compound, space group, observed, method, mean atomic volume [Å³ per atom]
cubic LiZnP, "F-43m, #216", volume = 16.08 Å³/atom (diffraction), HSE06, 15.7
Mn5Se4Br2, C2, -, r²SCAN+rVV10, 25.2
monoclinic CaCo(TeO₃)₂, "P2₁/c, #14", -, r²SCAN+U, 13.6
hexagonal SrPt₂Au₃, "P6/mmm, #191", -, r2SCAN, 20.2
monoclinic InSiI₅, "C2/c, #15", -, r²SCAN+rVV10, 45.3
rhombohedral SrPd₂Hg, "R-3m, #166", -, r2SCAN, 21.2
cubic NaTe, "Im-3m, #229", -, PBE, 57.0
monoclinic Li₃BN₂, "C2/m, #12", Li3BN2 (P42/mnm): volume = 9.45 Å³/atom (diffraction), r²SCAN+rVV10, 9.1
rhombohedral BaNiF₄, "R3m, #160", "BaNiF4 (Cmc21): volume = 14.59 Å³/atom (296 K, diffraction)", r2SCAN, 14.3
tetragonal Li₂SnF₆, "P4₂/mnm, #136", -, PBE, 12.0
monoclinic Y₃Bi₅Se₅S₇, "Pm, #6", -, r²SCAN+rVV10, 24.9
monoclinic Y₅Co₂C₈Cl₂, "Pm, #6", -, PBE, 16.4
half-Heusler HoPdBi, -, -, PBE, 25.1
rhombohedral Li₃BO₃, "R3m, #160", Li3BO3 (P21/c): volume = 8.74 Å³/atom (diffraction), r2SCAN, 8.7
rhombohedral Ba₂CrOsO₆, "R-3m, #166", -, r2SCAN, 13.4
hexagonal BaAuCd, "P6₃/mmc, #194", -, r2SCAN, 30.5